DFT results

When Tl3AsS3 (R3m) (+4.5% shear strain between [0001] and [11-20]) is calculated with B3LYP, the calculated band gap is 1.85 eV.

We ran rVV10 on cubic CaB6 (Pm-3m) and found that its volume is 10.1 Å³/atom. When it is measured, the volume is 10.21 Å³/atom (diffraction).

When orthorhombic ordered In0.5Ga0.25Al0.25N (Ama2) is calculated with SevenNet-0 (machine-learned potential), the volume is 13.5 Å³/atom.

We ran PBEsol on hexagonal Pt6SnSi2 (P-62m) and found that its density is 16.02 g/cm³, its mean distance to the nearest neighbour is 2.475 Å, its lattice constant a is 6.846 Å, its lattice constant c is 3.434 Å and its mean distance from the Sn site to its 9 nearest neighbours is 2.685 Å.